Ti3CBi (space group Pm-3m) by OFR2 → calculated band gap 0.0 eV
Ti4SiN2 (space group Cmcm) by DFT (r2SCAN) → calculated band gap 0.0 eV
Ge2SiSb3 (space group C2/m) by hybrid DFT (HSE06) → calculated band gap 0.6 eV
tantalum pentoxide (space group C2) by hybrid DFT (HSE06) → calculated band gap 3.9 eV; vs measured: Ta2O5 (Amm2): band gap = 4.0 eV (powder, diffuse reflectance)
β-sodium aluminate by GW (G₀W₀@r²SCAN) → calculated band gap 7.4 eV
B3 beryllium telluride by hybrid DFT (HSE06) → calculated band gap 2.7 eV; vs measured: band gap = 2.8 eV
Al2ZnGeN4 (space group I-42m) by DD-r²SCANH with spin-orbit coupling → calculated band gap 4.9 eV
Ni2Li2Si (space group R-3m) by DFT (r2SCAN) → calculated band gap 0.0 eV
rutile zinc fluoride by r²SCAN0 → calculated band gap 7.5 eV; vs measured: band gap = 7.0 eV
Hg3Dy2 (space group R-3m) by DFT (r2SCAN) (remark: 4f levels left out) → calculated band gap 0.0 eV
Sr4Nb2O9 (space group P63/m) by G0W0 with spin-orbit coupling → calculated band gap 6.3 eV
HoCo2Si2 (space group I4/mmm) by r²SCAN+rVV10 (remark: 4f levels left out) → calculated band gap 0.0 eV